## ZnAl2O4 (Cmcm)
SevenNet-0 (machine-learned potential) results
volume: 9.0 Å³/atom
expt.: ZnAl2O4 (Fd-3m): volume = 9.46 Å³/atom (diffraction)

## CrFeH (Pmma), (100) biaxial strain, ε = -0.75%
r2SCAN results
volume: 7.6 Å³/atom

## Cs2SnF4I2 (I4/mmm)
HSE06 results
volume: 31.0 Å³/atom

## PtAg3 (Pm-3m)
HSE06 results
volume: 16.8 Å³/atom

## C6H2B2Cl2Se4 (P-1), at 2 GPa
HSE06+D3 results
volume: 17.0 Å³/atom

## C10H10O4Te2 (P-1), under 1 GPa
r²SCAN+D3(BJ) results
volume: 10.5 Å³/atom

## chalcopyrite CuGaS2 (I-42d)
PET-OMAD-S (machine-learned potential) results
volume: 18.3 Å³/atom
expt.: volume = 18.75 Å³/atom (diffraction)

## MgCoIr2B (P4/mmm)
PBEsol results
volume: 12.6 Å³/atom

## InGaSeTe (P-6m2)
optB88-vdW results
volume: 31.0 Å³/atom

## WNb (R-3m)
r2SCAN results
volume: 17.3 Å³/atom

## HgMg4SeTe4 (Cm), under 4.5 GPa
r2SCAN results
volume: 29.5 Å³/atom

## C2H6Cl2SO (P21), under 2 GPa
PBEsol+D3 results
volume: 10.6 Å³/atom